DFT results

Mg6Te5Se (space group C2/m) by r²SCAN+SOC => E_f -1.04 eV/atom
TiMo3S2Se4Te2 (space group P3m1) by rev-vdW-DF2 => volume 21.0 Å³/atom
Hf3Si4C2Ge5 (space group No. 160) by TASK => calculated band-gap energy 0.00 eV
zirconium tungsten carbide ZrW2C2 (space group No. 71) by r²SCAN+SOC => mean density of states in a window of roughly ±0.2 eV centred on E_F 0.450 states/eV per atom
Hf5Mn4Co intermetallic (space group No. 123) by DFT (PBEsol) => E_f -0.21 eV/atom
indium lead iron chloride In2PbFeCl6 (space group No. 148), uniaxial strain ∥ [11-20]: -1.6% by r2SCAN meta-GGA => net spin moment 0.40 μB/atom
SrZrSbPO8 (space group No. 8) by MS2 (remark: doubtful: it includes the strain energy of another functional's geometry) => E_f -2.46 eV/atom
Sr3LaTa2Fe2O12 (space group No. 1), ISPIN = 1 by BEEF-vdW => mean density of states in a window of roughly ±0.4 eV centred on E_F 0.537 states/eV per atom
skippenite (Bi2Se2Te), biaxial ε_∥ = +4.5%, (11-20) plane by DD-r²SCANH => calculated direct band gap 1.400 eV; vs measured: unstrained Bi2Se2Te (alloy, R-3m): band gap = 0.25 eV (ARPES at 10-80 K)
MnFe4PdCo2 (space group Pmmm) by MACE-MPA-0 (machine-learned potential) => softest optical mode frequency at q = 0 (negative if unstable) 76.33 cm^-1
RhPt2AlGa (space group Cmmm), +1.2% biaxial strain in the (100) plane by r2SCAN meta-GGA => volume 14.8 Å³/atom
CHN (space group No. 107), under 4 GPa pressure by optB88-vdW (remark: without LO-TO splitting) => ω_max(Γ) 3142 cm^-1
zinc cadmium telluride ZnCdTe2 (space group No. 115), uniaxial strain ∥ [110]: +1.5% by r2SCAN meta-GGA => volume 31.9 Å³/atom
Nb2MoRu4Ag intermetallic (space group No. 123), biaxial ε_∥ = -3%, (001) plane by AM05 => volume 14.9 Å³/atom
Nb4Ru4CN3 (space group Pmm2) by HSEsol => calculated band-gap energy 0.00 eV
LiYbCd intermetallic (space group No. 187), uniaxial strain ∥ [11-20]: -1.5% by DFT (PBEsol) => mean density of states in a window of roughly ±0.2 eV centred on E_F 0.726 states/eV per atom, energy relative to the unstrained structure 0.840 meV/atom, uniaxial normal stress (compression negative) -0.625 GPa
Ta6WPd intermetallic (space group No. 139) by SevenNet-0 (machine-learned potential) => volume 17.6 Å³/atom
MgAg2TeSe4 (space group Imma), Imma order with 46% unlike pairs by SCAN+rVV10 => mean density of states in a window of roughly ±0.4 eV centred on E_F 0.291 states/eV per atom
MoCo2Pt intermetallic (space group No. 139), under 10 GPa pressure by DFT (PBEsol) => a-axis length 4.188 Å, unit-cell parameter c 5.546 Å, D_calc 13.96 g/cc, mean NN distance 2.512 Å, smallest first-neighbour distance of molybdenum 2.512 Å, longest Mo–X distance (X = first-shell neighbor) 2.961 Å
In3Ga4P6As (space group R3m), +2% biaxial strain in the (0001) plane by DFT (PBEsol) => volume 23.4 Å³/atom
Ni2Ge3Si (space group No. 39), under 3 GPa pressure by DFT (PBEsol) => mean density of states in a window of roughly ±0.4 eV centred on E_F 0.348 states/eV per atom
Ge2OF2 (space group No. 137) by WC => direction-averaged hole mass m_h (harmonic mean) 0.859 m₀
C6H14N2 (space group No. 14) by r²SCAN+D3(BJ) => electron effective mass 1.20 m₀
YAu2SnAl intermetallic (space group No. 129), in the unit cell of YAu2GaAl by r2SCAN meta-GGA => mean NN distance 2.673 Å, ⟨d⟩ from the Sn site to its 5 NNs 2.628 Å